DFT results

According to DFT (PBEsol), BaCu3O4 (Cmmm) (+0.75% uniaxial strain along [001]) (remark: doubtful) has a maximum local spin moment of 0.182 μB and a strain energy of 0.037 meV per atom.
At the DFT-LDA level, ScCoC (P42/mmc) (spins alternating (001) planes) (remark: doubtful) shows a maximum local spin moment of 0.000 μB.
At the DFT (r2SCAN) level, LaCrO3 (lanthanum chromium oxide) (R-3c, No. 167) shows a maximum local spin moment of 2.743 μB. In experiments on LaCrO3 (perovskite, Pnma), the ordered moment is 2.8 μB (for Cr).
According to LDA (VWN), rhombohedral MnPt$_3$O$_8$ (#166) has a maximum local spin moment of 2.678 μB.
According to hybrid DFT (HSE06), tetragonal Li$_2$MnCl$_4$ (#121) (+2.4% biaxial strain parallel to (001)) has a maximum local spin moment of 4.290 μB.
At the DD-r²SCANH level, tetragonal CoSi$_4$O$_{10}$ (#130) shows a maximum local spin moment of 2.404 μB.
According to hybrid DFT (HSE06), rhombohedral SrFeBi$_2$O$_6$ (#146) (parallel spins) has a maximum local spin moment of 4.177 μB.
According to DFT (PBEsol), rhombohedral Ag$_2$Cr$_3$TaS$_8$ (#166) (parallel spins) has a maximum local spin moment of 2.806 μB, a DOS within ~0.4 eV of E$_F$ of 0.278 states/eV per atom and a degree of spin polarisation around E$_F$ of 46.18 %.
At the DFT (PBEsol) level, triclinic NiAsO$_2$ (#1) (alternating spin-up and spin-down (110) planes) shows a maximum local spin moment of 1.175 μB and an E − E(FM start) of -30.16 meV per Ni atom.
At the r²SCAN+rVV10 level, rhombohedral FeBr$_3$ (#148) (at 2 gigapascals) shows a maximum local spin moment of 3.922 μB. As measured, FeBr3 (R-3) at ambient pressure has an ordered moment of 4.9 μB (single crystal, for Fe, 4.8 K, single-crystal neutron diffraction).
According to r²SCAN0, monoclinic La$_2$FeAlO$_6$ (#12) has a maximum local spin moment of 4.263 μB.
At the DFT (r2SCAN) level, hexagonal CsMnBr$_3$ (#194) (+2% biaxial strain in (0001), no Poisson relaxation) (remark: not the ground state) shows a maximum local spin moment of 4.605 μB, an orbital magnetic moment of the most magnetic element of 0.013 μB, a strain energy of 2.724 meV per atom and a mean biaxial stress (tension positive) of 0.611 GPa. Experimentally, unstrained CsMnBr3 (CsNiCl3 type, P63/mmc) has an ordered moment of 3.5 μB (for Mn, 4.5 K).
According to DFT (r2SCAN), BaVS3 (Pm-3m) (at 2 GPa) (remark: doubtful) has a maximum local spin moment of 1.142 μB.
According to hybrid DFT (HSE06), MnCoSe2 (P-4m2) (remark: doubtful) has a maximum local spin moment of 4.093 μB.
At the HSE06+D3(BJ) level, tetragonal Ca$_2$MnO$_3$Br (#129) (remark: not the ground state) shows a maximum local spin moment of 3.356 μB.
At the r²SCANh level, trigonal Cu$_2$CrGaO$_4$ (#164) (↑↑↓ spin order) shows a maximum local spin moment of 2.876 μB and a relative energy (ferromagnetic start = 0) of -8.948 meV per Cr atom.
At the HSEsol level, Rb2RuF6 (rubidium ruthenium fluoride) (P-3m1, No. 164) (with the lattice vectors of Cs2RuF6) shows a maximum local spin moment of 1.654 μB.
At the TM level, rhombohedral MnHfF$_6$ (#148) shows a maximum local spin moment of 4.597 μB.
At the DFT-LDA level, RhSeSO8 (Cm) shows a maximum local spin moment of 0.514 μB.
At the DFT (PBEsol) level, monoclinic CsVAs$_2$O$_7$ (#5) (+3% biaxial strain parallel to (010)) shows a maximum local spin moment of 1.391 μB, a strain energy of 5.245 meV per atom and a mean biaxial stress (tension positive) of 1.572 GPa.
According to LDA+SOC, tetragonal La$_2$CrRu$_3$P$_4$ (#115) has a maximum local spin moment of 2.282 μB and a maximum absolute m$_{orb}$ over all atomic sites of 0.015 μB.
At the DFT (PBEsol) level, monoclinic FeNbO$_4$ (#13) (+2% biaxial strain parallel to (001)) shows a maximum local spin moment of 3.966 μB, a strain energy of 7.188 meV per atom and a mean biaxial stress (tension positive) of 5.418 GPa.
At the hybrid DFT (HSE06) level, tetragonal Ca$_2$MnO$_4$ (#139) (remark: not the ground state) shows a maximum local spin moment of 2.619 μB. Experiment gives Ca2MnO4 (I4/mmm) an ordered moment of 2 μB (tetragonal, for Mn, 4.2 K).
According to PBE0-1/3, triclinic C$_{12}$H$_{10}$CuN$_{12}$ (#2) (+0.75% biaxial strain parallel to (001)) has a maximum local spin moment of 0.786 μB.
According to M05-2X, rhombohedral PbNiC$_2$O$_6$ (#166) has a maximum local spin moment of 1.820 μB.
At the r²SCAN+rVV10 level, C14H24N2NiO15P4 (C2/c) shows a maximum local spin moment of 1.685 μB.
At the PBEsol+SOC level, orthorhombic CuMoO$_4$ (#63) (under uniaxial strain of +2.4% in the [100] direction) shows a maximum local spin moment of 0.607 μB and a maximum absolute m$_{orb}$ over all atomic sites of 0.127 μB.
At the HISS level, Ca3CoO (Pm-3m) (spins parallel) shows a maximum local spin moment of 1.920 μB.
According to DFT (PBEsol), YMn3Ga9 (C2/m) (on the lattice of YMn3Al9) (remark: doubtful) has a maximum local spin moment of 0.997 μB.
According to DFT (PBEsol), L12 CoPt$_3$ (under uniaxial strain of -0.75% in the [110] direction) has a maximum local spin moment of 1.897 μB and a stress along the uniaxial loading direction (positive for tension) of -2.487 GPa. In experiments on unstrained CoPt3 (Pm-3m), the ordered moment is 1.64 μB (for Co, polarized neutron diffraction).
At the DFT (PBEsol) level, NpNi2Si2 (I4/mmm) (+1.5% biaxial strain in the (110) plane) (remark: doubtful: the result may have an error that comes from the set-up or the analysis) shows a maximum local spin moment of 3.246 μB.
At the DFT (PBEsol) level, monoclinic MnHgF$_2$ (#12) (+1% biaxial strain parallel to (001)) shows a maximum local spin moment of 4.439 μB, a strain energy of 1.014 meV per atom and a mean biaxial stress (tension positive) of 0.891 GPa.